{"compound": "Y₂CO(101̄0) surface", "space_group": "R3̄m, #166", "system": "film 6.0 angstroms in thickness", "method": "PBE", "density of states within about 0.2 eV of the Fermi level [states/eV per atom]": 0.470}
{"compound": "Ta₂Si", "space_group": "I4/mcm, #140", "system": "Sn_Si center, x_Sn = 25%", "method": "vdW-DF-cx", "density of states within about 0.4 eV of the Fermi level [states/eV per atom]": 0.601}
{"compound": "MgSnGeO5", "space_group": "Amm2", "method": "r2SCAN", "lattice constant a [Å]": 9.958, "lattice constant b [Å]": 3.800, "lattice constant c [Å]": 9.980, "density [g/cm³]": 5.200, "mean distance to the nearest neighbour [Å]": 1.931, "mean distance from Ge to its 6 nearest neighbours [Å]": 1.943}
{"compound": "CaAl₂Si₂", "system": "(112̄0)-oriented film, thickness ≈ 8 Å, Mg substituted for the outermost Ca", "method": "PBE", "ionization potential [eV]": 4.32}
{"compound": "ordered TlAlPSb₀.₂₅As₀.₇₅", "space_group": "P3m1, #156", "method": "PBEsol+D3(BJ)", "remark": "doubtful: it includes the strain energy of another functional's geometry", "energy of mixing from TlAlPAs and TlAlPSb in the P3m1 structure [meV/atom]": 4.616}
{"compound": "stishovite (SiO₂)", "space_group": "P4₂/mnm, #136", "expt.": "optical gap 8.75 eV (single crystal, 290 K, optical absorption threshold)", "method": "r2SCAN", "calculated widest gap near the Fermi level [eV]": 5.956, "calculated gap between filled and empty levels [eV]": 5.956}
{"compound": "GeTiO₄(1 0 0) surface", "space_group": "Cmmm, #65", "system": "film 13.0 angstroms in thickness", "method": "PBE", "mean distance to the nearest neighbour [Å]": 1.865, "distance between the film's outermost nuclei [Å]": 12.43, "shortest distance between two atoms [Å]": 1.808}
{"compound": "ordered Mg₀.₂Cd₀.₄Zn₀.₄S", "space_group": "Cm, #8", "method": "PBEsol", "calculated widest gap near the Fermi level [eV]": 1.545, "calculated gap between filled and empty levels [eV]": 1.545}
{"compound": "stannite-type Cu₂HgSnSe₄", "expt.": "band gap 0.17 eV (tetragonal)", "method": "HSE06", "calculated widest gap near the Fermi level [eV]": 0.316, "calculated gap between filled and empty levels [eV]": 0.316}
{"compound": "Al₃As₂Sb", "space_group": "I4̄m2, #119", "method": "SevenNet-l3i5 (machine-learned potential)", "energy of formation [eV per atom]": -0.36}
{"compound": "CoAl(112̄0) surface", "space_group": "R3̄m, #166", "system": "film 6.8 angstroms in thickness", "method": "CHGNet 0.3.0 (machine-learned potential)", "surface energy [J/m²]": 1.70}
{"compound": "MnS", "space_group": "R3̄m, #166", "system": "neutral Sᵢ center, cell size N_atoms = 28", "method": "PBEsol", "largest shift of a host atom [Å]": 0.978}
{"compound": "IrSbTe(1 0 0) surface", "space_group": "Pca2₁, #29", "system": "film 12.8 angstroms in thickness", "method": "PBEsol", "electron affinity [eV]": 4.68}
{"compound": "ordered Sn₀.₂₅Si₀.₂₅Ge₀.₅", "space_group": "P4̄m2, #115", "method": "LDA", "bulk modulus [GPa]": 69}
{"compound": "ordered In₀.₅Al₀.₅P₀.₅As₀.₅(112̄0) surface", "space_group": "P3m1, #156", "system": "film 4.1 angstroms in thickness", "method": "PBE", "calculated smallest direct gap [eV]": 2.033}
{"compound": "NiSi", "system": "(001)-oriented film, thickness ≈ 11 Å, Co substituted for the outermost Ni", "method": "PBE", "work function [eV]": 4.71}
{"compound": "γ-MoC(112̄0) surface", "system": "film 7.3 angstroms in thickness", "method": "PBE", "surface energy [J/m²]": 3.33}
{"compound": "AgHF₂(112̄0) surface", "space_group": "R3̄m, #166", "system": "film 5.5 angstroms in thickness", "method": "LDA", "remark": "doubtful: it includes the strain energy of another functional's geometry", "surface energy [J/m²]": 0.32}
{"compound": "In2AlGaS6", "space_group": "R3", "method": "MACE-MPA-0 (machine-learned potential)", "volume [Å³ per atom]": 20.3}
{"compound": "3R-WS2", "space_group": "R3m", "system": "sheet, 4 layers", "expt.": "WS2 (R3m): ionisation energy 5.74 eV (film, 1 layer)", "method": "PBE", "remark": "doubtful", "ionization potential [eV]": 4.92}
{"compound": "La₃ScIn₂(101̄0) surface", "space_group": "P3̄m1, #164", "system": "film 14.4 angstroms in thickness", "method": "PBE", "mean distance to the nearest neighbour [Å]": 3.263, "distance between the film's outermost nuclei [Å]": 12.64, "shortest distance between two atoms [Å]": 3.163}
{"compound": "3C-SiC(1 1 0) surface", "space_group": "F4̄3m, #216", "system": "12.3 Å slab, dangling bonds saturated with H", "method": "r²SCAN+D4", "electron affinity [eV]": 3.10}
{"compound": "ordered Mg₀.₅Zn₀.₅O(1 0 0) surface", "space_group": "Pmn2₁, #31", "system": "film 4.9 angstroms in thickness", "expt.": "Mg0.5Zn0.5O (alloy, P63mc): band gap 4.5 eV (film)", "method": "PBE", "calculated smallest direct gap [eV]": 2.267}
{"compound": "Mn₂Fe₃(1 0 0) surface", "space_group": "C2/m, #12", "system": "film 3.5 angstroms in thickness", "method": "SevenNet-0 (machine-learned potential)", "surface energy [J/m²]": 1.94}